Benchmark for RbOs2O6 (Fd-3m)

Volume. Measurements give 14.34 Å³/atom (2 K, diffraction) and 14.37 Å³/atom (300 K, diffraction). Calculations give 14.32 Å³/atom with HSE06, 14.11 Å³/atom with HSE06+D3, 14.36 Å³/atom with r2SCAN, 14.94 Å³/atom with MACE-MPA-0 (machine-learned potential), 14.95 Å³/atom with rVV10, 14.46 Å³/atom with vdW-DF-cx, 13.99 Å³/atom with LDA, 15.02 Å³/atom with revPBE, 14.23 Å³/atom with r2SCAN+rVV10, 14.97 Å³/atom with PET-OMat-S (machine-learned potential), 14.3 Å³/atom with PBE0, 14.66 Å³/atom with optB88-vdW, 14.66 Å³/atom with revPBE+D3 and 14.34 Å³/atom with PBEsol.